Q: What does DFT (PBEsol) give for B2 NiMn in #221 (remark: without LO-TO splitting)?
A: The highest phonon wavenumber at q = 0 (without LO–TO splitting) is 257 cm-1.

Task: estimate the vdW-DF-C09 result for CsKCdSe2 in #115 (remark: without LO-TO splitting).
Answer: highest phonon wavenumber at q = 0 (without LO–TO splitting) 151 cm-1

Q: What does PET-OMAD-S (machine-learned potential) give for Li2Cd5 in #127 (remark: without LO-TO splitting)?
A: The highest phonon wavenumber at q = 0 (without LO–TO splitting) is 313 cm-1.

As measured, SiO2 (P42/mnm) has a highest zone-centre phonon of 966.2 cm⁻¹ (Raman).
Task: estimate the DFT (PBEsol) result for coesite (SiO2) in C2/c (remark: without LO-TO splitting).
Answer: highest phonon wavenumber at q = 0 (without LO–TO splitting) 1203 cm-1

Q: What does DFT (PBEsol) give for ReO3-type WO3 (-1.2% uniaxial strain along [111]) (remark: without LO-TO splitting)?
A: The highest phonon wavenumber at q = 0 (without LO–TO splitting) is 594 cm-1.

Task: estimate the DFT (PBEsol) result for MoSi2-type FeAl2 (remark: without LO-TO splitting).
Answer: highest phonon wavenumber at q = 0 (without LO–TO splitting) 471 cm-1

In the lab, unstrained GaAs (F-43m) shows a highest zone-centre phonon of 267.5 cm⁻¹ (zone-centre TO phonon).
Q: What does GFN1-xTB (tight binding) give for zinc-blende GaAs (-2% biaxial strain in the (001) plane) (remark: without LO-TO splitting)?
A: The highest phonon wavenumber at q = 0 (without LO–TO splitting) is 222 cm-1.

As measured, AlN (F-43m) has a highest zone-centre phonon of 646 cm⁻¹ (film, infrared spectroscopic ellipsometry).
Task: estimate the DFT-LDA result for wurtzite AlN in #186 (-1.6% biaxial strain in the (0001) plane) (remark: without LO-TO splitting).
Answer: highest phonon wavenumber at q = 0 (without LO–TO splitting) 747 cm-1

Task: estimate the DFT (PBEsol) result for InAlP2 in #156 (+1% biaxial strain in the (11-20) plane) (remark: without LO-TO splitting).
Answer: highest phonon wavenumber at q = 0 (without LO–TO splitting) 401 cm-1

Task: estimate the PET-MAD-S 1.6 (machine-learned potential) result for W4MoN5 in #8 (remark: without LO-TO splitting).
Answer: highest phonon wavenumber at q = 0 (without LO–TO splitting) 562 cm-1

Q: What does DFT (PBE) give for Pb2SSe in #166 (remark: without LO-TO splitting)?
A: The highest phonon wavenumber at q = 0 (without LO–TO splitting) is 182 cm-1.

Q: What does DFT-LDA give for CdZnSeTe in R3m (-1.2% biaxial strain in the (10-10) plane) (remark: without LO-TO splitting)?
A: The highest phonon wavenumber at q = 0 (without LO–TO splitting) is 196 cm-1.

Task: estimate the PET-OMat-S (machine-learned potential) result for PtIrSi in #216 (remark: without LO-TO splitting).
Answer: highest phonon wavenumber at q = 0 (without LO–TO splitting) 350 cm-1

Task: estimate the DFT (PBE) result for CsNaCl2 in R-3m (-1.5% biaxial strain in the (0001) plane) (remark: without LO-TO splitting).
Answer: highest phonon wavenumber at q = 0 (without LO–TO splitting) 158 cm-1

Task: estimate the MACE-MPA-0 (machine-learned potential) result for Sb4GaAlAs6 in P3m1 (remark: without LO-TO splitting).
Answer: highest phonon wavenumber at q = 0 (without LO–TO splitting) 358 cm-1

Q: What does DFT (PBE) give for Be2RuPt in P4/mmm (at 4 GPa) (remark: doubtful; without LO-TO splitting)?
A: The highest phonon wavenumber at q = 0 (without LO–TO splitting) is 952 cm-1.

Task: estimate the DFT (PBEsol) result for GaAlAs2 in #160 (-1.6% biaxial strain in the (0001) plane) (remark: without LO-TO splitting).
Answer: highest phonon wavenumber at q = 0 (without LO–TO splitting) 376 cm-1

Q: What does SevenNet-l3i5 (machine-learned potential) give for Sn3N4 in #220 (remark: without LO-TO splitting)?
A: The highest phonon wavenumber at q = 0 (without LO–TO splitting) is 669 cm-1.

Task: estimate the DFT (PBE) result for CoAg in Pm-3m (remark: without LO-TO splitting).
Answer: highest phonon wavenumber at q = 0 (without LO–TO splitting) 209 cm-1

Q: What does DFT (PBEsol) give for YPtSb in #216 (-2% biaxial strain in the (001) plane) (remark: without LO-TO splitting)?
A: The highest phonon wavenumber at q = 0 (without LO–TO splitting) is 199 cm-1.

Task: estimate the SevenNet-0 (machine-learned potential) result for Ba2AlNbO6 in #225 (remark: without LO-TO splitting).
Answer: highest phonon wavenumber at q = 0 (without LO–TO splitting) 727 cm-1

Task: estimate the DFT-LDA result for NaAuTe in P4/nmm (remark: without LO-TO splitting).
Answer: highest phonon wavenumber at q = 0 (without LO–TO splitting) 176 cm-1

As measured, unstrained PbTiO3 (tetragonal, P4mm) has a highest zone-centre phonon of 794 cm⁻¹ (single crystal, A1(LO3) mode, Raman).
Q: What does DFT (PBE) give for tetragonal PbTiO3 in #99 (+1% biaxial strain in the (001) plane, other dimensions held) (remark: without LO-TO splitting)?
A: The highest phonon wavenumber at q = 0 (without LO–TO splitting) is 757 cm-1.

Q: What does r2SCAN meta-GGA give for a 2D sheet of Al2SeS (+2% biaxial strain in its plane) (remark: without LO-TO splitting)?
A: The highest phonon wavenumber at q = 0 (without LO–TO splitting) is 469 cm-1.